Calculated properties

Compound & Space group & Case & Method & Remark & Result & expt. \\
\hline
MoS$_2$Se$_2$Sn & - & two-dimensional (2D) nanosheet & PBEsol & doubtful & density of states within about 0.2 eV of the Fermi level 0.415 states/eV per atom & - \\
SrCa3Zn2P4 & Amm2 & - & RPBE+D3+SOC & - & calculated smallest direct gap 0.539 eV & - \\
O$_6$Si$_2$Sn & C2, monoclinic & -0.75% (001) biaxial strain & rigid-ion Morse (force field) & - & energy relative to the unstrained cell 0.323 meV/atom; mean in-plane stress, positive in tension -0.440 GPa & - \\
BN$_2$Sc & P$\bar{3}$m1, trigonal & - & PBEsol & - & density of states within about 0.4 eV of the Fermi level 0.279 states/eV per atom & - \\
L12 Ni$_3$Pt & Pm$\bar{3}$m, cubic & - & PBE & - & net moment 0.6 μB/atom & saturation moment per atom 0.38 μB (Cu3Au type (L1_2), ordered, annealed, ordered; extrapolated to 0 K) \\
ordered InGa$_{0.5}$Al$_{0.5}$S$_{3}$ & P-6m2 & - & MACE-MPA-0 (machine-learned potential) & - & shear modulus (Hill average) 30.59 GPa; Young's modulus (Hill average) 81.63 GPa; elastic constant C11 119.6 GPa; elastic constant C12 80.50 GPa; elastic constant C13 47.05 GPa; elastic constant C33 149.8 GPa & - \\
vacancy-ordered double perovskite Cs$_2$I$_6$Pt & - & -2.4% (001) biaxial strain & PBEsol & - & volume 39 Å³/atom & unstrained Cs2I6Pt (Fm-3m): volume 40.73 Å³/atom (diffraction) \\
MgO$_3$Zn$_2$ & P3m1, trigonal & +3% (0001) biaxial strain & HSE06@PBE & - & calculated band gap 2.9 eV & MgO3Zn2 (alloy, P63mc): band gap 3.99 eV (film, optical transmission) \\